Calculated properties

Crystal & Space group & System & Theory & Result & measured \\
\hline
C15 Cr2Nb & - & +1.2% strain applied along the [110] axis & GGA-PBEsol & calculated E_gap 0.0 eV & - \\
WMoNaK3O8 & P3m1, trigonal & - & DD-r²SCANH & calculated E_gap 8.4 eV & - \\
GaRbTe2 & I4/mcm, tetragonal & - & PET-OMAD-S (machine-learned potential) & E_form -0.7 eV atom⁻¹ & - \\
Zn2HgCdS4 & Cm, monoclinic & under an applied pressure of 2 GPa & HSE06 hybrid DFT & unit cell dimension a 14.61 angstrom; lattice parameter b 3.946 angstrom; c-axis lattice parameter 6.897 angstrom; density ρ 5.380 g cm⁻³; mean nearest-neighbour (NN) spacing 2.381 angstrom; shortest Hg–X distance (X in the first shell) 2.513 angstrom & - \\
cubic BAs & F-43m & +2% uniaxial strain along [001] & PET-OMAD-S+D3(BJ) (machine-learned potential) & total energy per atom referenced to zero strain 3.609 meV per atom; axial stress under uniaxial loading (tensile positive) 4.349 GPa & - \\
L12 Mn3Ge & Pm-3m, cubic & +2% biaxial strain parallel to (001) & PBEsol+SOC & D(E) averaged from about 0.2 eV below to about 0.2 eV above E_F 1.173 states/eV per atom; largest local magnetic moment (spin contribution) 2.388 Bohr magnetons; maximum absolute site-resolved orbital moment m_orb 0.016 Bohr magnetons & unstrained Mn3Ge (Pm-3m): ordered moment = 0.87 μB (powder, for Mn, saturation magnetisation per Mn) \\
rock salt SrO & - & - & GW (G0W0@r²SCAN) & calculated minimum direct energy gap 5.307 eV & smallest direct gap = 5.79 eV (NaCl structure, 2 K, at X) \\
ordered Cd0.5Hg0.5Se & P3m1, trigonal & - & HSE06 hybrid DFT & calculated E_gap 0.6 eV & - \\
CdCoNiPb & F-43m & - & r²SCAN-L & D(E) averaged from about 0.2 eV below to about 0.2 eV above E_F 0.418 states/eV per atom; average Fermi velocity 5.220 10⁵ m/s; degree of spin polarisation around E_F -16.87 %; largest local magnetic moment (spin contribution) 1.399 Bohr magnetons & - \\
InGeS & P4/nmm, tetragonal & - & LDA (VWN) & D(E) averaged from about 0.2 eV below to about 0.2 eV above E_F 0.354 states/eV per atom & - \\
Zn3HgSe2Te2 & R3m, rhombohedral & -1% strain applied along the [1-100] axis & MACE-MPA-0 (machine-learned potential) & total energy per atom referenced to zero strain 0.431 meV per atom; axial stress under uniaxial loading (tensile positive) -0.482 GPa & - \\
Ga5AlCo4Rh2 & I4/mmm, tetragonal & - & GGA-PBEsol & D(E) averaged from about 0.4 eV below to about 0.4 eV above E_F 0.463 states/eV per atom; degree of spin polarisation around E_F 9.77 %; isotropic shear modulus μ (Hill approximation) 87.19 GPa; VRH-averaged elastic modulus E 228.8 GPa; elastic stiffness coefficient c11 337.1 GPa; elastic stiffness coefficient c12 107.4 GPa & - \\